Simulation summary

At the HSE06 level, beta-aluminum titanate [Cmcm, No. 63] (temperature: 300) shows a κ$_L$ along the highest-κ$_L$ direction (BTE, HSE06, 300 K) of 12.49 W/m-K, an average isotopically pure lattice thermal conductivity at 300 K (BTE, HSE06) of 11.74 W/m-K, a 4ph share of the total scattering rate of heat-carrying phonons at 300 K (HSE06 phonon BTE) of 9.8 %, a mean free path above which phonons carry half of the heat at 300 K (Boltzmann transport, HSE06) of 139.0 nm, a HSE06 lattice thermal conductivity in the a direction at 300 K from the phonon BTE of 10.22 W/m-K and a κ$_L$ along b at 300 K (BTE, HSE06) of 12.49 W/m-K. Measurements on it find a thermal conductivity of 2 W/(m K). According to HSE06+D3, NbReS$_4$ [Pmma, No. 51] (temperature: 300) has a κ$_L$ along the highest-κ$_L$ direction (BTE, HSE06, 300 K) of 106.08 W/m-K, an average isotopically pure lattice thermal conductivity at 300 K (BTE, HSE06) of 65.75 W/m-K, a 4ph share of the total scattering rate of heat-carrying phonons at 300 K (HSE06 phonon BTE) of 2.9 %, a mean free path above which phonons carry half of the heat at 300 K (Boltzmann transport, HSE06) of 180.4 nm, a HSE06 lattice thermal conductivity in the a direction at 300 K from the phonon BTE of 7.16 W/m-K and a κ$_L$ along b at 300 K (BTE, HSE06) of 106.08 W/m-K. According to HSE06, YWB$_4$ [Pbam, No. 55] (temperature: 300) has a κ$_L$ along the highest-κ$_L$ direction (BTE, HSE06, 300 K) of 63.21 W/m-K, an average isotopically pure lattice thermal conductivity at 300 K (BTE, HSE06) of 51.32 W/m-K, a 4ph share of the total scattering rate of heat-carrying phonons at 300 K (HSE06 phonon BTE) of 1.8 %, a mean free path above which phonons carry half of the heat at 300 K (Boltzmann transport, HSE06) of 282.8 nm, a HSE06 lattice thermal conductivity in the a direction at 300 K from the phonon BTE of 43.01 W/m-K and a κ$_L$ along b at 300 K (BTE, HSE06) of 38.93 W/m-K. According to HSE06, Ga$_3$AlN$_4$ [P6$_3$mc, No. 186] has a κ$_L$ along the highest-κ$_L$ direction (BTE, HSE06, 300 K) of 143.79 W/m-K. According to HSE06, Cu$_2$MgGeTe$_4$ [I$\bar{4}$2m, No. 121] (temperature: 300) has a κ$_L$ along the highest-κ$_L$ direction (BTE, HSE06, 300 K) of 6.00 W/m-K, an average isotopically pure lattice thermal conductivity at 300 K (BTE, HSE06) of 5.75 W/m-K, a 4ph share of the total scattering rate of heat-carrying phonons at 300 K (HSE06 phonon BTE) of 17.7 %, a mean free path above which phonons carry half of the heat at 300 K (Boltzmann transport, HSE06) of 107.5 nm, a HSE06 lattice thermal conductivity in the a direction at 300 K from the phonon BTE of 6.00 W/m-K and a κ$_L$ along b at 300 K (BTE, HSE06) of 6.00 W/m-K. According to HSE06, Mg$_2$Ge$_3$O$_8$ [C2/m, No. 12] (temperature: 300) has a κ$_L$ along the highest-κ$_L$ direction (BTE, HSE06, 300 K) of 24.08 W/m-K, an average isotopically pure lattice thermal conductivity at 300 K (BTE, HSE06) of 19.17 W/m-K, a 4ph share of the total scattering rate of heat-carrying phonons at 300 K (HSE06 phonon BTE) of 3.0 %, a mean free path above which phonons carry half of the heat at 300 K (Boltzmann transport, HSE06) of 84.2 nm, a HSE06 lattice thermal conductivity in the a direction at 300 K from the phonon BTE of 14.34 W/m-K and a κ$_L$ along b at 300 K (BTE, HSE06) of 18.10 W/m-K. At the HSE06 level, BaCu2O4 [Fmmm] (temperature: 300) shows a κ$_L$ along the highest-κ$_L$ direction (BTE, HSE06, 300 K) of 35.14 W/m-K, an average isotopically pure lattice thermal conductivity at 300 K (BTE, HSE06) of 14.66 W/m-K, a 4ph share of the total scattering rate of heat-carrying phonons at 300 K (HSE06 phonon BTE) of 11.4 %, a mean free path above which phonons carry half of the heat at 300 K (Boltzmann transport, HSE06) of 16.2 nm, a HSE06 lattice thermal conductivity in the a direction at 300 K from the phonon BTE of 35.14 W/m-K and a κ$_L$ along b at 300 K (BTE, HSE06) of 3.54 W/m-K. At the HSE06 level, beryllium orthovanadate (Be$_3$V$_2$O$_8$) [C2, No. 5] (temperature: 300) shows a κ$_L$ along the highest-κ$_L$ direction (BTE, HSE06, 300 K) of 14.12 W/m-K, an average isotopically pure lattice thermal conductivity at 300 K (BTE, HSE06) of 10.57 W/m-K, a 4ph share of the total scattering rate of heat-carrying phonons at 300 K (HSE06 phonon BTE) of 4.5 %, a mean free path above which phonons carry half of the heat at 300 K (Boltzmann transport, HSE06) of 46.6 nm, a HSE06 lattice thermal conductivity in the a direction at 300 K from the phonon BTE of 13.53 W/m-K and a κ$_L$ along b at 300 K (BTE, HSE06) of 8.38 W/m-K. At the HSE06 level, CaAlTiN$_3$ [Cc, No. 9] (temperature: 300) shows a κ$_L$ along the highest-κ$_L$ direction (BTE, HSE06, 300 K) of 18.26 W/m-K, an average isotopically pure lattice thermal conductivity at 300 K (BTE, HSE06) of 16.47 W/m-K, a 4ph share of the total scattering rate of heat-carrying phonons at 300 K (HSE06 phonon BTE) of 3.4 %, a mean free path above which phonons carry half of the heat at 300 K (Boltzmann transport, HSE06) of 91.6 nm, a HSE06 lattice thermal conductivity in the a direction at 300 K from the phonon BTE of 15.41 W/m-K and a κ$_L$ along b at 300 K (BTE, HSE06) of 15.41 W/m-K. At the HSE06 level, GaAlSb$_2$ [P$\bar{4}$m2, No. 115] (temperature: 300) shows a κ$_L$ along the highest-κ$_L$ direction (BTE, HSE06, 300 K) of 47.35 W/m-K, an average isotopically pure lattice thermal conductivity at 300 K (BTE, HSE06) of 46.84 W/m-K, a 4ph share of the total scattering rate of heat-carrying phonons at 300 K (HSE06 phonon BTE) of 19.0 %, a mean free path above which phonons carry half of the heat at 300 K (Boltzmann transport, HSE06) of 1256.3 nm, a HSE06 lattice thermal conductivity in the a direction at 300 K from the phonon BTE of 47.35 W/m-K and a κ$_L$ along b at 300 K (BTE, HSE06) of 47.35 W/m-K. According to HSE06, K3Ba4AgZr4Nb4O24 [P-43m] (temperature: 300) has a κ$_L$ along the highest-κ$_L$ direction (BTE, HSE06, 300 K) of 4.05 W/m-K, an average isotopically pure lattice thermal conductivity at 300 K (BTE, HSE06) of 4.07 W/m-K, a 4ph share of the total scattering rate of heat-carrying phonons at 300 K (HSE06 phonon BTE) of 16.6 %, a mean free path above which phonons carry half of the heat at 300 K (Boltzmann transport, HSE06) of 4.0 nm, a HSE06 lattice thermal conductivity in the a direction at 300 K from the phonon BTE of 4.05 W/m-K and a κ$_L$ along b at 300 K (BTE, HSE06) of 4.05 W/m-K. At the HSE06 level, chalcopyrite BeGeN$_2$ (temperature: 300) shows a κ$_L$ along the highest-κ$_L$ direction (BTE, HSE06, 300 K) of 91.68 W/m-K, an average isotopically pure lattice thermal conductivity at 300 K (BTE, HSE06) of 99.79 W/m-K, a 4ph share of the total scattering rate of heat-carrying phonons at 300 K (HSE06 phonon BTE) of 1.2 %, a mean free path above which phonons carry half of the heat at 300 K (Boltzmann transport, HSE06) of 263.4 nm, a HSE06 lattice thermal conductivity in the a direction at 300 K from the phonon BTE of 77.31 W/m-K and a κ$_L$ along b at 300 K (BTE, HSE06) of 77.31 W/m-K. At the HSE06 level, AuSi3C4As [P3m1] (temperature: 300) shows a κ$_L$ along the highest-κ$_L$ direction (BTE, HSE06, 300 K) of 165.83 W/m-K, an average isotopically pure lattice thermal conductivity at 300 K (BTE, HSE06) of 134.88 W/m-K, a 4ph share of the total scattering rate of heat-carrying phonons at 300 K (HSE06 phonon BTE) of 7.4 %, a mean free path above which phonons carry half of the heat at 300 K (Boltzmann transport, HSE06) of 186.6 nm, a HSE06 lattice thermal conductivity in the a direction at 300 K from the phonon BTE of 165.83 W/m-K and a κ$_L$ along b at 300 K (BTE, HSE06) of 165.83 W/m-K. According to HSE06, CrWO$_4$ [C2/m, No. 12] (temperature: 300) (remark: without scattering by spins) has a κ$_L$ along the highest-κ$_L$ direction (BTE, HSE06, 300 K) of 57.83 W/m-K, an average isotopically pure lattice thermal conductivity at 300 K (BTE, HSE06) of 39.77 W/m-K, a HSE06 lattice thermal conductivity in the a direction at 300 K from the phonon BTE of 28.47 W/m-K, a κ$_L$ along b at 300 K (BTE, HSE06) of 57.83 W/m-K and a κ$_L$,c (300 K, BTE, HSE06) of 31.40 W/m-K. According to HSE06, HgBe$_5$I$_{12}$ [C2, No. 5] (temperature: 300) has a κ$_L$ along the highest-κ$_L$ direction (BTE, HSE06, 300 K) of 0.37 W/m-K, an average isotopically pure lattice thermal conductivity at 300 K (BTE, HSE06) of 0.27 W/m-K, a 4ph share of the total scattering rate of heat-carrying phonons at 300 K (HSE06 phonon BTE) of 41.0 %, a mean free path above which phonons carry half of the heat at 300 K (Boltzmann transport, HSE06) of 12.2 nm, a HSE06 lattice thermal conductivity in the a direction at 300 K from the phonon BTE of 0.37 W/m-K and a κ$_L$ along b at 300 K (BTE, HSE06) of 0.21 W/m-K. According to HSE06, LiWOF$_4$ [P4/n, No. 85] (temperature: 300) (remark: without scattering by spins) has a κ$_L$ along the highest-κ$_L$ direction (BTE, HSE06, 300 K) of 2.64 W/m-K, an average isotopically pure lattice thermal conductivity at 300 K (BTE, HSE06) of 1.50 W/m-K, a HSE06 lattice thermal conductivity in the a direction at 300 K from the phonon BTE of 0.92 W/m-K, a κ$_L$ along b at 300 K (BTE, HSE06) of 0.92 W/m-K and a κ$_L$,c (300 K, BTE, HSE06) of 2.64 W/m-K. At the HSE06 level, TiGeO4 [Cmmm] shows a κ$_L$ along the highest-κ$_L$ direction (BTE, HSE06, 300 K) of 26.87 W/m-K. At the HSE06 level, ZnGa$_2$SnN$_4$ [I$\bar{4}$2m, No. 121] (temperature: 300) shows a κ$_L$ along the highest-κ$_L$ direction (BTE, HSE06, 300 K) of 76.35 W/m-K, an average isotopically pure lattice thermal conductivity at 300 K (BTE, HSE06) of 88.81 W/m-K, a 4ph share of the total scattering rate of heat-carrying phonons at 300 K (HSE06 phonon BTE) of 3.9 %, a mean free path above which phonons carry half of the heat at 300 K (Boltzmann transport, HSE06) of 266.6 nm, a HSE06 lattice thermal conductivity in the a direction at 300 K from the phonon BTE of 76.35 W/m-K and a κ$_L$ along b at 300 K (BTE, HSE06) of 76.35 W/m-K. According to HSE06, NbSbO$_5$ [P2$_1$/c, No. 14] has a κ$_L$ along the highest-κ$_L$ direction (BTE, HSE06, 300 K) of 16.78 W/m-K. According to HSE06+D3, Si$_2$AsP [P$\bar{6}$m2, No. 187] (temperature: 300) has a κ$_L$ along the highest-κ$_L$ direction (BTE, HSE06, 300 K) of 86.78 W/m-K, an average isotopically pure lattice thermal conductivity at 300 K (BTE, HSE06) of 60.19 W/m-K, a 4ph share of the total scattering rate of heat-carrying phonons at 300 K (HSE06 phonon BTE) of 10.0 %, a mean free path above which phonons carry half of the heat at 300 K (Boltzmann transport, HSE06) of 167.8 nm, a HSE06 lattice thermal conductivity in the a direction at 300 K from the phonon BTE of 86.78 W/m-K and a κ$_L$ along b at 300 K (BTE, HSE06) of 86.78 W/m-K. According to HSE06, pyrite-type SnO2 [Pa-3] (temperature: 300) has a κ$_L$ along the highest-κ$_L$ direction (BTE, HSE06, 300 K) of 20.83 W/m-K, an average isotopically pure lattice thermal conductivity at 300 K (BTE, HSE06) of 21.56 W/m-K, a 4ph share of the total scattering rate of heat-carrying phonons at 300 K (HSE06 phonon BTE) of 2.2 %, a mean free path above which phonons carry half of the heat at 300 K (Boltzmann transport, HSE06) of 55.2 nm, a HSE06 lattice thermal conductivity in the a direction at 300 K from the phonon BTE of 20.83 W/m-K and a κ$_L$ along b at 300 K (BTE, HSE06) of 20.83 W/m-K. As measured, SnO2 (rutile, P42/mnm) has a thermal conductivity of 55 W/(m K) (in the basal plane). According to HSE06, delafossite CuScO2 [R-3m] (temperature: 300, grain: 20) has a κ$_L$ along the highest-κ$_L$ direction (BTE, HSE06, 300 K) of 47.09 W/m-K, an average isotopically pure lattice thermal conductivity at 300 K (BTE, HSE06) of 33.10 W/m-K, a 4ph share of the total scattering rate of heat-carrying phonons at 300 K (HSE06 phonon BTE) of 10.0 %, a mean free path above which phonons carry half of the heat at 300 K (Boltzmann transport, HSE06) of 121.4 nm, a HSE06 lattice thermal conductivity in the a direction at 300 K from the phonon BTE of 24.91 W/m-K and a κ$_L$ along b at 300 K (BTE, HSE06) of 24.91 W/m-K. According to HSE06, RbCu$_3$O$_2$ [C2/m, No. 12] (temperature: 300) has a κ$_L$ along the highest-κ$_L$ direction (BTE, HSE06, 300 K) of 1.16 W/m-K, an average isotopically pure lattice thermal conductivity at 300 K (BTE, HSE06) of 0.78 W/m-K, a 4ph share of the total scattering rate of heat-carrying phonons at 300 K (HSE06 phonon BTE) of 13.0 %, a mean free path above which phonons carry half of the heat at 300 K (Boltzmann transport, HSE06) of 25.2 nm, a HSE06 lattice thermal conductivity in the a direction at 300 K from the phonon BTE of 0.58 W/m-K and a κ$_L$ along b at 300 K (BTE, HSE06) of 0.62 W/m-K. According to HSE06, ZnSi8S [R3m] (temperature: 300) has a κ$_L$ along the highest-κ$_L$ direction (BTE, HSE06, 300 K) of 24.73 W/m-K, an average isotopically pure lattice thermal conductivity at 300 K (BTE, HSE06) of 20.05 W/m-K, a 4ph share of the total scattering rate of heat-carrying phonons at 300 K (HSE06 phonon BTE) of 7.7 %, a mean free path above which phonons carry half of the heat at 300 K (Boltzmann transport, HSE06) of 44.3 nm, a HSE06 lattice thermal conductivity in the a direction at 300 K from the phonon BTE of 24.73 W/m-K and a κ$_L$ along b at 300 K (BTE, HSE06) of 24.73 W/m-K. At the HSE06 level, zeta-vanadium pentoxide (temperature: 300) shows a κ$_L$ along the highest-κ$_L$ direction (BTE, HSE06, 300 K) of 6.38 W/m-K, an average isotopically pure lattice thermal conductivity at 300 K (BTE, HSE06) of 4.01 W/m-K, a 4ph share of the total scattering rate of heat-carrying phonons at 300 K (HSE06 phonon BTE) of 15.1 %, a mean free path above which phonons carry half of the heat at 300 K (Boltzmann transport, HSE06) of 23.1 nm, a HSE06 lattice thermal conductivity in the a direction at 300 K from the phonon BTE of 2.47 W/m-K and a κ$_L$ along b at 300 K (BTE, HSE06) of 6.38 W/m-K. Measurements on V2O5 (Pmmn) find a thermal conductivity of 4.4 W/(m K) (298 K). According to HSE06, MgMnSe2 [P-4m2] (temperature: 300) (remark: without scattering by spins) has a κ$_L$ along the highest-κ$_L$ direction (BTE, HSE06, 300 K) of 15.63 W/m-K, an average isotopically pure lattice thermal conductivity at 300 K (BTE, HSE06) of 15.81 W/m-K, a HSE06 lattice thermal conductivity in the a direction at 300 K from the phonon BTE of 15.22 W/m-K, a κ$_L$ along b at 300 K (BTE, HSE06) of 15.22 W/m-K and a κ$_L$,c (300 K, BTE, HSE06) of 15.63 W/m-K. According to HSE06, cubic perovskite strontium metasilicate (temperature: 300) has a κ$_L$ along the highest-κ$_L$ direction (BTE, HSE06, 300 K) of 17.32 W/m-K, an average isotopically pure lattice thermal conductivity at 300 K (BTE, HSE06) of 17.44 W/m-K, a 4ph share of the total scattering rate of heat-carrying phonons at 300 K (HSE06 phonon BTE) of 5.0 %, a mean free path above which phonons carry half of the heat at 300 K (Boltzmann transport, HSE06) of 31.5 nm, a HSE06 lattice thermal conductivity in the a direction at 300 K from the phonon BTE of 17.32 W/m-K and a κ$_L$ along b at 300 K (BTE, HSE06) of 17.32 W/m-K. According to HSE06, sphalerite (zinc sulfide) (temperature: 300) has a κ$_L$ along the highest-κ$_L$ direction (BTE, HSE06, 300 K) of 35.37 W/m-K, an average isotopically pure lattice thermal conductivity at 300 K (BTE, HSE06) of 39.42 W/m-K, a 4ph share of the total scattering rate of heat-carrying phonons at 300 K (HSE06 phonon BTE) of 17.6 %, a mean free path above which phonons carry half of the heat at 300 K (Boltzmann transport, HSE06) of 305.0 nm, a HSE06 lattice thermal conductivity in the a direction at 300 K from the phonon BTE of 35.37 W/m-K and a κ$_L$ along b at 300 K (BTE, HSE06) of 35.37 W/m-K. As measured, it has a thermal conductivity of 27 W/(m K) (300 K). According to HSE06, TlCdSbS$_3$ [Pmn2$_1$, No. 31] (temperature: 300) has a κ$_L$ along the highest-κ$_L$ direction (BTE, HSE06, 300 K) of 0.53 W/m-K, an average isotopically pure lattice thermal conductivity at 300 K (BTE, HSE06) of 0.42 W/m-K, a 4ph share of the total scattering rate of heat-carrying phonons at 300 K (HSE06 phonon BTE) of 17.9 %, a mean free path above which phonons carry half of the heat at 300 K (Boltzmann transport, HSE06) of 16.2 nm, a HSE06 lattice thermal conductivity in the a direction at 300 K from the phonon BTE of 0.53 W/m-K and a κ$_L$ along b at 300 K (BTE, HSE06) of 0.32 W/m-K.